* monoclinic RhLiF4 in P21/c, No. 14, temperature: 300: Boltzmann equation in PET-MAD, on a structure that the potential relaxed and DFT didn't coherence fraction κC/κL at room temperature (MLIP, BTE) 7 %, four-phonon scattering rate normalized to the total rate for heat-carrying phonons at room temperature (BTE with MLP force constants) 10 %, Λ at κ_cum/κL = 0.5 (MLP-based phonon BTE, 300 K) 12.1 nm
* alpha-V2O5 in Pmmn, temperature: 300: Boltzmann equation in PET-MAD, on a structure that the potential relaxed and DFT didn't coherence fraction κC/κL at room temperature (MLIP, BTE) 6 %, four-phonon scattering rate normalized to the total rate for heat-carrying phonons at room temperature (BTE with MLP force constants) 12 %, Λ at κ_cum/κL = 0.5 (MLP-based phonon BTE, 300 K) 13.9 nm
* orthorhombic PtCdMgO4 in Imma, No. 74, temperature: 300: Boltzmann equation in PET-MAD, on a structure that the potential relaxed and DFT didn't coherence fraction κC/κL at room temperature (MLIP, BTE) 2 %, four-phonon scattering rate normalized to the total rate for heat-carrying phonons at room temperature (BTE with MLP force constants) 5 %, Λ at κ_cum/κL = 0.5 (MLP-based phonon BTE, 300 K) 72.1 nm
* trigonal La2Sr3Br12 in P-3, No. 147, temperature: 300: Boltzmann equation in PET-MAD, on a structure that the potential relaxed and DFT didn't coherence fraction κC/κL at room temperature (MLIP, BTE) 32 %, four-phonon scattering rate normalized to the total rate for heat-carrying phonons at room temperature (BTE with MLP force constants) 6 %, Λ at κ_cum/κL = 0.5 (MLP-based phonon BTE, 300 K) 10.4 nm
* Li2CaMgCl6 in C2/c, temperature: 300: Boltzmann equation in PET-MAD, on a structure that the potential relaxed and DFT didn't coherence fraction κC/κL at room temperature (MLIP, BTE) 32 %, four-phonon scattering rate normalized to the total rate for heat-carrying phonons at room temperature (BTE with MLP force constants) 17 %, Λ at κ_cum/κL = 0.5 (MLP-based phonon BTE, 300 K) 10.9 nm
* tetragonal NbRhO4 in I41md, No. 109, temperature: 300, grain: 20: Boltzmann equation in PET-MAD, on a structure that the potential relaxed and DFT didn't coherence fraction κC/κL at room temperature (MLIP, BTE) 6 %, four-phonon scattering rate normalized to the total rate for heat-carrying phonons at room temperature (BTE with MLP force constants) 8 %, Λ at κ_cum/κL = 0.5 (MLP-based phonon BTE, 300 K) 34.0 nm, average lattice thermal conductivity at room temperature for a grain size of 20 nm (BTE, machine-learning potential) 3.94 W/mK
* stannite GaZn2CuS4, temperature: 300: Boltzmann equation in PET-MAD, on a structure that the potential relaxed and DFT didn't coherence fraction κC/κL at room temperature (MLIP, BTE) 1 %, four-phonon scattering rate normalized to the total rate for heat-carrying phonons at room temperature (BTE with MLP force constants) 18 %, Λ at κ_cum/κL = 0.5 (MLP-based phonon BTE, 300 K) 226.9 nm
* hexagonal Mg3NaK2Sb3 in P-6, No. 174, temperature: 300: Boltzmann equation in PET-MAD, on a structure that the potential relaxed and DFT didn't coherence fraction κC/κL at room temperature (MLIP, BTE) 12 %, four-phonon scattering rate normalized to the total rate for heat-carrying phonons at room temperature (BTE with MLP force constants) 12 %, Λ at κ_cum/κL = 0.5 (MLP-based phonon BTE, 300 K) 27.2 nm, lattice thermal conductivity along the a axis at room temperature from the Boltzmann transport equation with a machine learning interatomic potential 0.96 W/mK, κL along b at room temperature (BTE, MLIP) 0.96 W/mK, phonon thermal conductivity along the c axis at room temperature from the BTE with an ML potential 2.32 W/mK
* trigonal RhZn2CuO4 in P-3m1, No. 164, temperature: 300: Boltzmann equation in PET-MAD, on a structure that the potential relaxed and DFT didn't coherence fraction κC/κL at room temperature (MLIP, BTE) 1 %, four-phonon scattering rate normalized to the total rate for heat-carrying phonons at room temperature (BTE with MLP force constants) 9 %, Λ at κ_cum/κL = 0.5 (MLP-based phonon BTE, 300 K) 66.0 nm
* tetragonal PaNSe in P4/nmm, No. 129, temperature: 300: Boltzmann equation in PET-MAD, on a structure that the potential relaxed and DFT didn't coherence fraction κC/κL at room temperature (MLIP, BTE) 1 %, four-phonon scattering rate normalized to the total rate for heat-carrying phonons at room temperature (BTE with MLP force constants) 11 %, Λ at κ_cum/κL = 0.5 (MLP-based phonon BTE, 300 K) 18.8 nm
* tetragonal BiBa4KP2 in I4/mcm, No. 140, temperature: 300: Boltzmann equation in PET-MAD, on a structure that the potential relaxed and DFT didn't coherence fraction κC/κL at room temperature (MLIP, BTE) 8 %, four-phonon scattering rate normalized to the total rate for heat-carrying phonons at room temperature (BTE with MLP force constants) 11 %, Λ at κ_cum/κL = 0.5 (MLP-based phonon BTE, 300 K) 21.6 nm
* behierite (TaBO4), temperature: 300, grain: 20: Boltzmann equation in PET-MAD, on a structure that the potential relaxed and DFT didn't coherence fraction κC/κL at room temperature (MLIP, BTE) 1 %, four-phonon scattering rate normalized to the total rate for heat-carrying phonons at room temperature (BTE with MLP force constants) 3 %, Λ at κ_cum/κL = 0.5 (MLP-based phonon BTE, 300 K) 177.6 nm, average lattice thermal conductivity at room temperature for a grain size of 20 nm (BTE, machine-learning potential) 8.41 W/mK
* La2ThO4Te in P4/nmm, temperature: 300: Boltzmann equation in PET-MAD, on a structure that the potential relaxed and DFT didn't coherence fraction κC/κL at room temperature (MLIP, BTE) 3 %, four-phonon scattering rate normalized to the total rate for heat-carrying phonons at room temperature (BTE with MLP force constants) 5 %, Λ at κ_cum/κL = 0.5 (MLP-based phonon BTE, 300 K) 20.8 nm
* orthorhombic GaAsO3 in Pnma, No. 62, temperature: 300: Boltzmann equation in PET-MAD, on a structure that the potential relaxed and DFT didn't coherence fraction κC/κL at room temperature (MLIP, BTE) 10 %, four-phonon scattering rate normalized to the total rate for heat-carrying phonons at room temperature (BTE with MLP force constants) 4 %, Λ at κ_cum/κL = 0.5 (MLP-based phonon BTE, 300 K) 15.4 nm
* orthorhombic AuNa2CsO2 in Pnnm, No. 58, temperature: 300: Boltzmann equation in PET-MAD, on a structure that the potential relaxed and DFT didn't coherence fraction κC/κL at room temperature (MLIP, BTE) 10 %, four-phonon scattering rate normalized to the total rate for heat-carrying phonons at room temperature (BTE with MLP force constants) 13 %, Λ at κ_cum/κL = 0.5 (MLP-based phonon BTE, 300 K) 10.2 nm
* rhombohedral ThSrN2 in R-3m, No. 166, temperature: 300: Boltzmann equation in PET-MAD, on a structure that the potential relaxed and DFT didn't coherence fraction κC/κL at room temperature (MLIP, BTE) 3 %, four-phonon scattering rate normalized to the total rate for heat-carrying phonons at room temperature (BTE with MLP force constants) 12 %, Λ at κ_cum/κL = 0.5 (MLP-based phonon BTE, 300 K) 25.2 nm
* ZnScBO4 in P21/m, temperature: 300: Boltzmann equation in PET-MAD, on a structure that the potential relaxed and DFT didn't coherence fraction κC/κL at room temperature (MLIP, BTE) 11 %, four-phonon scattering rate normalized to the total rate for heat-carrying phonons at room temperature (BTE with MLP force constants) 10 %, Λ at κ_cum/κL = 0.5 (MLP-based phonon BTE, 300 K) 8.8 nm
* tetragonal CdSrAsF in P4/nmm, No. 129, temperature: 300: Boltzmann equation in PET-MAD, on a structure that the potential relaxed and DFT didn't coherence fraction κC/κL at room temperature (MLIP, BTE) 5 %, four-phonon scattering rate normalized to the total rate for heat-carrying phonons at room temperature (BTE with MLP force constants) 7 %, Λ at κ_cum/κL = 0.5 (MLP-based phonon BTE, 300 K) 17.4 nm
* tetragonal LaKSe2 in I41/amd, No. 141, temperature: 300: Boltzmann equation in PET-MAD, on a structure that the potential relaxed and DFT didn't coherence fraction κC/κL at room temperature (MLIP, BTE) 5 %, four-phonon scattering rate normalized to the total rate for heat-carrying phonons at room temperature (BTE with MLP force constants) 17 %, Λ at κ_cum/κL = 0.5 (MLP-based phonon BTE, 300 K) 18.5 nm
* tetragonal LaRbF4 in P4/mmm, No. 123, temperature: 300: Boltzmann equation in PET-MAD, on a structure that the potential relaxed and DFT didn't coherence fraction κC/κL at room temperature (MLIP, BTE) 6 %, four-phonon scattering rate normalized to the total rate for heat-carrying phonons at room temperature (BTE with MLP force constants) 9 %
* tetragonal Bi2LaO4I in P4/mmm, No. 123, temperature: 300: Boltzmann equation in PET-MAD, on a structure that the potential relaxed and DFT didn't coherence fraction κC/κL at room temperature (MLIP, BTE) 4 %, four-phonon scattering rate normalized to the total rate for heat-carrying phonons at room temperature (BTE with MLP force constants) 14 %, Λ at κ_cum/κL = 0.5 (MLP-based phonon BTE, 300 K) 20.8 nm
* MgPdS2Cl2 in P-3m1, temperature: 300: Boltzmann equation in PET-MAD, on a structure that the potential relaxed and DFT didn't coherence fraction κC/κL at room temperature (MLIP, BTE) 0.0 %, four-phonon scattering rate normalized to the total rate for heat-carrying phonons at room temperature (BTE with MLP force constants) 9 %, Λ at κ_cum/κL = 0.5 (MLP-based phonon BTE, 300 K) 116.2 nm
* Rb2Cu2ZrSe4 in C2/m, temperature: 300: Boltzmann equation in PET-MAD, on a structure that the potential relaxed and DFT didn't coherence fraction κC/κL at room temperature (MLIP, BTE) 13 %, four-phonon scattering rate normalized to the total rate for heat-carrying phonons at room temperature (BTE with MLP force constants) 12 %, Λ at κ_cum/κL = 0.5 (MLP-based phonon BTE, 300 K) 15.5 nm
* marcasite FeTe2 in Pnnm, No. 58, temperature: 300: Boltzmann equation in PET-MAD, on a structure that the potential relaxed and DFT didn't coherence fraction κC/κL at room temperature (MLIP, BTE) 0.0 %, four-phonon scattering rate normalized to the total rate for heat-carrying phonons at room temperature (BTE with MLP force constants) 3 %, Λ at κ_cum/κL = 0.5 (MLP-based phonon BTE, 300 K) 77.4 nm, lattice thermal conductivity along the a axis at room temperature from the Boltzmann transport equation with a machine learning interatomic potential 17.11 W/mK, κL along b at room temperature (BTE, MLIP) 16.03 W/mK, phonon thermal conductivity along the c axis at room temperature from the BTE with an ML potential 16.30 W/mK [lab value: thermal conductivity = 3.36 W/(m K) (polycrystal, 300 K, measured total)]
* monoclinic Co2ZnO4 in P2/m, No. 10, temperature: 300: Boltzmann equation in PET-MAD, on a structure that the potential relaxed and DFT didn't coherence fraction κC/κL at room temperature (MLIP, BTE) 2 %, four-phonon scattering rate normalized to the total rate for heat-carrying phonons at room temperature (BTE with MLP force constants) 11 %, Λ at κ_cum/κL = 0.5 (MLP-based phonon BTE, 300 K) 9.6 nm
* K3Sr2As3 in I-42m, temperature: 300: Boltzmann equation in PET-MAD, on a structure that the potential relaxed and DFT didn't coherence fraction κC/κL at room temperature (MLIP, BTE) 28 %, four-phonon scattering rate normalized to the total rate for heat-carrying phonons at room temperature (BTE with MLP force constants) 17 %, Λ at κ_cum/κL = 0.5 (MLP-based phonon BTE, 300 K) 6.9 nm
* tetragonal TiZnCu2Se4 in I-4, No. 82, temperature: 300: Boltzmann equation in PET-MAD, on a structure that the potential relaxed and DFT didn't coherence fraction κC/κL at room temperature (MLIP, BTE) 3 %, four-phonon scattering rate normalized to the total rate for heat-carrying phonons at room temperature (BTE with MLP force constants) 19 %, Λ at κ_cum/κL = 0.5 (MLP-based phonon BTE, 300 K) 126.6 nm
* tetragonal Ga2SiAs2 in I-4, No. 82, temperature: 300, grain: 50: Boltzmann equation in PET-MAD, on a structure that the potential relaxed and DFT didn't coherence fraction κC/κL at room temperature (MLIP, BTE) 0.0 %, four-phonon scattering rate normalized to the total rate for heat-carrying phonons at room temperature (BTE with MLP force constants) 9 %, Λ at κ_cum/κL = 0.5 (MLP-based phonon BTE, 300 K) 284.0 nm, average lattice thermal conductivity at room temperature for a grain size of 50 nm (BTE, machine-learning potential) 6.53 W/mK
* tetragonal Li2NaPS4 in I-42m, No. 121, temperature: 300: Boltzmann equation in PET-MAD, on a structure that the potential relaxed and DFT didn't coherence fraction κC/κL at room temperature (MLIP, BTE) 24 %, four-phonon scattering rate normalized to the total rate for heat-carrying phonons at room temperature (BTE with MLP force constants) 35 %, Λ at κ_cum/κL = 0.5 (MLP-based phonon BTE, 300 K) 2.7 nm
* orthorhombic BaCO3 in Pnma, No. 62, temperature: 300: Boltzmann equation in PET-MAD, on a structure that the potential relaxed and DFT didn't coherence fraction κC/κL at room temperature (MLIP, BTE) 10 %, four-phonon scattering rate normalized to the total rate for heat-carrying phonons at room temperature (BTE with MLP force constants) 20 %, Λ at κ_cum/κL = 0.5 (MLP-based phonon BTE, 300 K) 10.0 nm
* WFeGe in F-43m, temperature: 300: Boltzmann equation in PET-OMat, on a structure that the potential relaxed and DFT didn't coherence fraction κC/κL at room temperature (MLIP, BTE) 0.0 %, four-phonon scattering rate normalized to the total rate for heat-carrying phonons at room temperature (BTE with MLP force constants) 3 %, Λ at κ_cum/κL = 0.5 (MLP-based phonon BTE, 300 K) 83.6 nm
* monoclinic BiCsO2 in C2/c, No. 15, temperature: 300: Boltzmann equation in PET-MAD, on a structure that the potential relaxed and DFT didn't coherence fraction κC/κL at room temperature (MLIP, BTE) 10 %, four-phonon scattering rate normalized to the total rate for heat-carrying phonons at room temperature (BTE with MLP force constants) 15 %, Λ at κ_cum/κL = 0.5 (MLP-based phonon BTE, 300 K) 11.8 nm